formula & space group & system & method & remark & result & observed \\
\hline
ordered W₀.₅Mo₀.₅S₂ & Pc & nanosheet, 1 layer & GLLB-SC & - & calculated energy gap 2.49 eV & W0.5Mo0.5S2 (alloy, P63/mmc): optical gap = 1.87 eV (1 layer, reflectance contrast at room temperature) \\
Mo₃Ta & Fm3̄m & - & PBEsol & - & DOS within ~0.2 eV of EF 0.489 states/eV per atom; mean Fermi speed 6.922 10⁵ m/s & - \\
Pb5S2I6 & C2/m & sheet, 2 layers & HSE06 & - & calculated lowest direct bandgap 2.681 eV; hole effective mass (harmonic mean over directions) 0.818 mₑ & bulk Pb5S2I6 (C2/m): band gap = 1.73 eV (diffuse reflectance) \\
Fe₇Ni₆Pt & P4/mmm & Co_Ni (site 2 of 3), 16.7% Co & WC & - & DOS within ~0.4 eV of EF 0.939 states/eV per atom; spin polarisation near the Fermi level -30.08 %; net spin magnetisation per cell 23.07 μ_B; maximum local spin moment 2.638 μ_B & - \\
Ag₂S₂SnTe & Cmc2₁ & (100) slab, 12.3 Å film & HISS & - & ionization energy 6.27 eV & - \\
Ti3VO8 & Immm & - & WC & doubtful: it includes the strain energy of another functional's geometry & E_mix (ref. VO₂ and TiO₂, both P42/mnm) 27.90 meV per atom & - \\
CrRhTi₂ & P4/mmm & Ti_Cr (q = 0), 32-atom cell, from the pure elements & r2SCAN & - & defect formation energy 0.02 eV & - \\
Ge₂Zr₃ & P4/mbm & V_Zr (q = 0) (4-fold site), 30-atom cell, Zr-rich & HSE06 & doubtful: it includes the strain energy of another functional's geometry & defect formation energy 3.35 eV & - \\
Au₅Hf & C2/m & (100) slab, 17.6 Å film & BEEF-vdW & doubtful & DOS within ~0.2 eV of EF 0.429 states/eV per atom & - \\
Cu₄PdPt₄ & I4/mmm & (100) slab, 8.0 Å film & r2SCAN & - & E_vac − EF 4.92 eV & - \\
AuBaS₃Sc & P2₁/m & (010) slab, 7.8 Å film & LDA & doubtful: it includes the strain energy of another functional's geometry & surface energy 0.71 J/m² & - \\
Sr6S5Se & C2/m & - & HSE06 & - & calculated largest energy gap near the Fermi level 3.407 eV; calculated energy of the lowest unoccupied state relative to the highest occupied state 3.407 eV & - \\
cadmium sulfide & R3m & (112̄0) slab, 10.3 Å film & r2SCAN & - & surface energy 0.44 J/m² & - \\
BrCsO₃ & R3m & (112̄0) slab, 6.4 Å film & r2SCAN+D4 & - & ionization energy 6.73 eV & - \\
Hf₂N₄Zr₃ & P3̄m1 & (101̄0) slab, 5.6 Å film & r2SCAN & - & E_vac − EF 3.70 eV & - \\
BiFeO₄ & Cmmm & - & HSE06 & - & DOS within ~0.4 eV of EF 0.011 states/eV per atom; maximum local spin moment 4.206 μ_B & - \\
CaLaSi₂ & Cmcm & (001) slab, 16.4 Å film & HSE06 & - & DOS within ~0.2 eV of EF 0.383 states/eV per atom & - \\
ordered Hf₀.₅Ti₀.₅GeO₄ & Pmmm & N_O (next to 2 Ge and 1 Ti), 1 in 32 & PBEsol & - & net spin magnetisation per cell 1 μ_B; maximum local spin moment 0.687 μ_B & - \\
potassium sulfite & P3̄m1 & N_O, 1 in 18 & HSE12 & - & calculated largest energy gap near the Fermi level 3.172 eV; calculated energy of the lowest unoccupied state relative to the highest occupied state 3.128 eV; net spin magnetisation per cell 1 μ_B; maximum local spin moment 0.278 μ_B & - \\
copper thiophosphate & Pmn2₁ & Te_Cu (site 1 of 2), 1 in 12 & HSE06 & doubtful: it includes the strain energy of another functional's geometry & substitution energy E_sub 3.17 eV & - \\
Sc2MoAl3 & R-3m & - & LDA & - & DOS within ~0.4 eV of EF 0.740 states/eV per atom & - \\
BiInS₂ & Cm & - & r2SCAN+rVV10 & - & lattice constant a 6.937 Å; b 4.005 Å; length of lattice vector c 8.048 Å; theoretical density 6.016 g cm⁻³; average nearest-neighbour interatomic distance 2.839 Å; average distance from Bi to its 6 nearest neighbors 2.841 Å & - \\
CoGe₂Ti & P4/nmm & - & vdW-DF2 & - & DOS within ~0.4 eV of EF 0.643 states/eV per atom & - \\
Br₆K₅Rb & Cm & - & r2SCAN & - & bulk elastic modulus 15 GPa & - \\